## Zn2PN3 (space group Imm2)
DFT (r2SCAN) results
calculated energy band gap: 1.96 eV
experiment: Zn2PN3 (Cmc21): band gap 4.2 eV (powder, N K-edge X-ray emission and absorption spectroscopy)

## Mn11Si9N20 (space group I-4)
DFT (r2SCAN) results
calculated energy band gap: 0.00 eV

## Mg2VO3 (space group Fddd)
hybrid DFT (HSE06) results
calculated energy band gap: 3.40 eV

## W7Se10S12 (space group P1)
r²SCAN+rVV10 results
calculated energy band gap: 1.49 eV

## SrCuAsF7 (space group P21/c)
DFT (r2SCAN) results
calculated energy band gap: 2.39 eV

## Sc2Ga3N5 (space group P3m1), no spin
DFT (r2SCAN) results
calculated energy band gap: 0.00 eV

## BaB3C2N (space group C2/c)
hybrid DFT (HSE06) results
calculated energy band gap: 0.00 eV

## Cs2Zn3Sn2 (space group R-3m)
hybrid DFT (HSE06) results
calculated energy band gap: 1.32 eV

## BaFe6As4O20 (space group Pm)
r²SCAN+U results
calculated energy band gap: 1.77 eV

## B3NO6 (space group P1)
hybrid DFT (HSE06) results
calculated energy band gap: 3.15 eV

## BiAuO(SO4) (space group P21/c)
r²SCAN+rVV10 results
calculated energy band gap: 2.12 eV

## Mg5VO6 (space group P4/mmm)
hybrid DFT (HSE06) results
calculated energy band gap: 2.50 eV

## AuGaTiS4 (space group P-1)
r²SCAN+rVV10 results
calculated energy band gap: 0.70 eV

## Sr2Mn2NCl5 (space group P-421m)
r²SCANh results
calculated energy band gap: 1.75 eV

## ScBeCF (space group P63mc)
hybrid DFT (HSE06) results
calculated energy band gap: 3.22 eV

## CaTiP2O6 (space group P1)
r²SCAN+U results
calculated energy band gap: 1.23 eV